First-principles data

Compound	Space group	Case	Functional	Remark	Result	experiment
SnCu3In2Sb3	Cm	-1.5% strain applied along the [010] axis	r2SCAN	doubtful: the reference from which the result counts may be unsound	minimum distance from Cu to its nearest neighbors 2.720 Å; average lateral strain 0.778 %	-
MgCdPbHgSe4	I-4	at 6 GPa	LDA	-	calculated minimum direct band gap 1.645 eV	-
β-InSe	P63/mmc	-1% equibiaxial strain in (0001)	SevenNet-l3i5+D3(BJ) (machine-learned potential)	-	cell volume per atom 29.5 Å3/atom	-
AgCu	P21/m	-	HSE06	-	K_0 102 GPa	-
AuCu3S2	R32	-	SG4	-	formation energy -0.02 eV per atom	-
NbBaP2	R-3m	-	PET-MAD-S 1.6 (machine-learned potential)	-	K_0 87 GPa	-
In3Sc4N7	I4/mmm	ordering with I4/mmm symmetry, 57% of pairs unlike	HSE06	-	ρ_calc 6.204 g/cm³; average distance from each atom to its closest neighbor 2.258 Å; a-axis length 3.220 Å; c-axis lattice parameter 32.12 Å	-
Ag5Se2Cl	C2/m	+2.4% equibiaxial strain in (001)	HSE06	-	effective mass of electrons 0.22 m_e	-
MnCo3	P63/mmc	-	r2SCAN	-	density of states within about 0.2 eV of the Fermi energy 0.866 states/eV per atom; spin polarisation in the vicinity of the Fermi level -65.25 %; highest spin magnetic moment among all atomic sites 3.442 Bohr magnetons	Co0.75Mn0.25 (alloy, Fm-3m): ordered moment = 0.6 μB (for Co, average moment)
CuCaO2	Cmmm	pressurized to 4 GPa	r2SCAN	-	cell volume per atom 11.3 Å3/atom	-
Ti5Si	Cmmm	-	PBEsol	doubtful: it relaxed to a cell whose proportions differ from the given one's by over 8%	calculated band gap 0.00 eV	-
CrV2Te6	C2/m	-	HSE06	-	highest spin magnetic moment among all atomic sites 3.229 Bohr magnetons	-
IrSbP	P21/c	+0.8% equibiaxial strain in (001)	mBJ	doubtful	effective mass of electrons 1.38 m_e	-
Y2SeO6	I-42m	-	LDA	-	effective mass of electrons 0.65 m_e	-
GaIn7P5Sb3	R3m	-	HSEsol	-	cell volume per atom 27.4 Å3/atom	-
Bi2TeO6	Aea2	-0.75% equibiaxial strain in (001)	SevenNet-l3i5 (machine-learned potential)	-	total energy per atom referenced to zero strain 1.046 meV atom⁻¹; mean in-plane stress σ_∥ (positive = tensile) -1.592 GPa	-
Cr2CaSrO8	I-4m2	-	PBEsol	without LO-TO splitting	highest optical phonon frequency at Γ 930 cm-1	-
Al3CuCo3Ru	P4mm	-	MACE-MPA-0 (machine-learned potential)	-	second-order elastic constant C44 109.5 GPa; Poisson's ratio (Voigt–Reuss–Hill average) 0.294; aggregate compressional wave velocity V_P 6.467 km s⁻¹; v_t (polycrystal) 3.492 km s⁻¹; Debye temperature (elastic) 500.5 K	-
RbIF	I4/mmm	on the lattice of CsIF	LDA	-	calculated minimum direct band gap 1.476 eV	-
Sn2PbCaO6	Fm-3m	-	HSE06@PBE	-	calculated band gap 3.37 eV	-
4H-Si	-	-	Tersoff (force field)	-	modulus of rigidity (Hill average) 51.87 GPa; VRH-averaged elastic modulus E 132.2 GPa; second-order elastic constant C11 172.1 GPa; second-order elastic constant C12 69.52 GPa; second-order elastic constant C13 51.81 GPa; second-order elastic constant C33 189.8 GPa	Si (Fd-3m): shear modulus = 64.1 GPa, Young's modulus = 162 GPa
Cu5NiRh4	P3m1	+0.5% equibiaxial strain in (0001)	PET-OMat-S (machine-learned potential)	-	total energy per atom referenced to zero strain 0.710 meV atom⁻¹; mean in-plane stress σ_∥ (positive = tensile) 1.728 GPa	-
FePd	Pm-3m	-	vdW-DF-cx	not the ground state	highest spin magnetic moment among all atomic sites 3.019 Bohr magnetons	FePd (CuAuI type, P4/mmm): ordered moment = 2.85 μB (for Fe)
C6H6Se6	P21/c	on the lattice of C6H6S6	optPBE-vdW	doubtful	effective mass of electrons 1.25 m_e	-
Zn7S5Se2	C2/m	-	PBEsol	-	density of states within about 0.4 eV of the Fermi energy 0.211 states/eV per atom	-
RhV7	Im-3m	-	HSE06	-	formation energy -0.24 eV per atom	-
PtMgLiAs	F-43m	-	HSE06	-	calculated band gap 0.00 eV	-
TaMo2Se6	Cm	-2.4% biaxial strain in the (001) plane, other dimensions held	rev-vdW-DF2	-	calculated band gap 0.00 eV	-
Au4Ca4Si3Ge	R3	-	MACE-MPA-0 (machine-learned potential)	without LO-TO splitting	highest optical phonon frequency at Γ 306 cm-1	-
Sc2Al3BN6	R3	+1% biaxial strain in the (0001) plane	SOGGA	-	cell volume per atom 10.6 Å3/atom	-
ZnPdSc2	Fm-3m	-	r2SCAN	-	cell volume per atom 18.2 Å3/atom	-
LuCo2In	Pmma	-	PET-OMat-S (machine-learned potential)	-	cell volume per atom 17.3 Å3/atom	-